When Ba$_5$Nb$_4$O$_{15}$ (space group P$\bar{3}$m1, no. 164) is calculated with HSEsol, the computed energy band gap is 4.2 eV. Measurements on it find a band gap of 3.78 eV (powder, diffuse reflectance). We ran PBE0 on cadmium telluride (remark: of the electrons alone, at long wavelengths) and found that its refractive index (RI) is 2.64 and its linear birefringence is 0.000. Experiment gives it a refractive index of 2.75 (zincblende, at 1400 nm, 300 K). When rocksalt lithium bromide (space group Fm$\bar{3}$m, no. 225) (with r2SCAN cell and atomic positions) is calculated with QSGW with the vertex, the computed energy band gap is 7.9 eV. Experimentally, it has a band gap of 7.6 eV (rock salt, mostly low-temperature values). When AgBiP$_2$S$_6$ (space group P$\bar{1}$, no. 2) (at the r2SCAN+rVV10 geometry) is calculated with PBEsol with ACBN0's U's, the computed energy band gap is 1.4 eV. When AgBiP2S6 (P-1) is measured, the band gap is 1.7 eV (powder, 295 K, diffuse reflectance). When tetragonal sodium thioantimonate (space group P$\bar{4}$2$_1$c, no. 114) is calculated with BLYP, the computed direct gap E$_g$^dir is 1.84 eV. We ran r2SCAN+rVV10 on Heusler Mn2VGa (space group Fm-3m) and found that its lattice parameter along the a axis is 6.023 Å. Experimentally, it has a = 6.095 Å (diffraction). When α-potassium nitrate is calculated with HSEsol, the lattice parameter along the a axis is 6.337 Å, the b is 5.376 Å and the length of lattice vector c is 9.117 Å. When it is measured, a = 5.41 Å (oP20, on the paper's own axes). When antifluorite lithium telluride is calculated with PBE0, the computed direct gap E$_g$^dir is 4.68 eV. We ran AM05 on kagome Fe3Sn2 (space group R-3m) and found that its lattice parameter along the a axis is 5.239 Å and its length of lattice vector c is 19.400 Å. When Fe3Sn2 (R-3m) is measured, a = 5.344, c = 19.845 Å (rhombohedral). We ran mBJ on CsLu$_7$Se$_{11}$ (space group Cmce, no. 64) (at the r2SCAN+rVV10 geometry) and found that its computed energy band gap is 2.3 eV. When cubic SrF2 (space group Fm-3m) is calculated with vdW-DF-cx, the lattice parameter along the a axis is 5.792 Å. When it is measured, a = 5.8 Å (300 K). We ran rev-vdW-DF2 on Ba$_2$SmInSe$_5$ (space group Cmc2$_1$, no. 36) and found that its lattice parameter along the a axis is 4.308 Å, its b is 18.895 Å and its length of lattice vector c is 13.283 Å. As measured, it has a = 4.287, b = 18.805, c = 13.25 Å (153 K, diffraction, on the paper's own axes). We ran HSE06+D3 on MgO (space group Fm-3m) and found that its computed energy band gap is 7.0 eV. In the lab, it shows a band gap of 7.8 eV (magnesia). When CeCo3B2 (space group P6/mmm) is calculated with rVV10, the enthalpy of formation is -0.4 eV/atom. We ran rVV10 on cadmium tetraphosphide (space group P2$_1$/c, no. 14) and found that its enthalpy of formation is -0.1 eV/atom. We ran optB86b-vdW on celestine (SrSO4) (space group Pnma) and found that its lattice parameter along the a axis is 8.362 Å, its b is 5.347 Å and its length of lattice vector c is 6.883 Å. As measured, it has a = 8.36 Å (synchrotron powder XRD, on the paper's own axes).